Computed values

1. In$_3$AsP$_2$ in Cc, No. 9: HSE06 calculated band gap 1.1 eV
2. chalcopyrite MgSiAs2 in I-42d: evGW0 calculated band gap 2.2 eV [experiment: band gap 1.83 eV]
3. CaPtO3 in Cmcm: G0W0 with spin-orbit coupling calculated band gap 3.1 eV
4. CuNbO$_3$ in C2/m, No. 12: DD-r²SCANH with spin-orbit coupling calculated band gap 2.5 eV [experiment: band gap 2.0 eV (monoclinic)]
5. GaAl2P3 in P3m1: r2SCAN calculated band gap 1.9 eV
6. La$_3$BiO$_6$ in Ia$\bar{3}$, No. 206: HSE06 calculated band gap 3.5 eV
7. Sb$_2$TeSe$_2$ in R3m, No. 160: HSE06 calculated band gap 0.6 eV
8. spinel Y$_2$CdTe$_4$: HSE06 calculated band gap 0.7 eV
9. double perovskite Ba$_2$LuSbO$_6$: r2SCAN calculated band gap 4.4 eV
10. Pr$_3$Mg$_2$Zn$_9$ in Immm, No. 71: r²SCAN+rVV10 (remark: 4f levels left out) calculated band gap 0.0 eV
11. Y$_2$MoRu$_3$ in R$\bar{3}$m, No. 166: r²SCAN+rVV10 calculated band gap 0.0 eV
12. YInSe3 in Cmc21: HSE06+D3 calculated band gap 2.2 eV
13. DyTiO$_3$Cl in C2/m, No. 12: HSE06 (remark: 4f levels left out) calculated band gap 5.0 eV
14. olivine-type Ca$_2$GeS$_4$: HSE06 calculated band gap 3.7 eV
15. CdIn2GeN4 in I-42m: HSE06+D3 calculated band gap 1.3 eV
16. Sc$_2$In$_4$O$_9$ in P$\bar{3}$c1, No. 165: r²SCANh calculated band gap 3.9 eV
17. Cr$_2$UO$_6$ in P$\bar{3}$1m, No. 162: HSE06 calculated band gap 2.7 eV
18. LiInMo$_2$O$_8$ (lithium indium molybdate) in C2/c, No. 15: DD-r²SCANH with spin-orbit coupling calculated band gap 5.0 eV
19. Na$_2$TiGeO$_5$ in P4/nmm, No. 129: HSE06 calculated band gap 5.3 eV
20. HgTa$_2$O$_6$ in Pbcn, No. 60: HSE06 calculated band gap 3.7 eV
21. ReAlGe in I4mm: r2SCAN calculated band gap 0.2 eV
22. Ba$_3$Ga$_3$TaSi$_2$O$_{14}$ (BTGS) in P321, No. 150: HSE06 calculated band gap 5.6 eV
23. Ho$_6$WO$_{12}$ in R$\bar{3}$, No. 148: HSE06 (remark: 4f levels left out) calculated band gap 4.4 eV
24. rocksalt lithium hydride: HSE06 calculated band gap 4.0 eV
25. MgZnSeS in P3m1: HSE06 calculated band gap 2.8 eV
26. SrMo$_2$O$_4$(AsO$_4$)$_2$ in P2$_1$/c, No. 14: DD-RSH-CAM with spin-orbit coupling calculated band gap 6.2 eV
27. Ti$_3$GeO$_8$ in C222, No. 21: HSE06 calculated band gap 4.0 eV
28. Sr$_{12}$Al$_{14}$O$_{33}$ (S12A7) in P1, No. 1: PBE0 calculated band gap 4.8 eV
29. BaSrHfZrO$_6$ in F$\bar{4}$3m, No. 216: PBE0 calculated band gap 5.8 eV
30. YAB (YAB): HSE06 calculated band gap 7.4 eV [experiment: optical gap 7.5 eV (ultraviolet transmission cutoff)]
31. ErCl$_3$ (erbium chloride) in P6$_3$/mmc, No. 194: HSE06 (remark: 4f levels left out) calculated band gap 4.7 eV
32. Na$_2$CdSnS$_4$ in I$\bar{4}$, No. 82: HSE06 calculated band gap 3.0 eV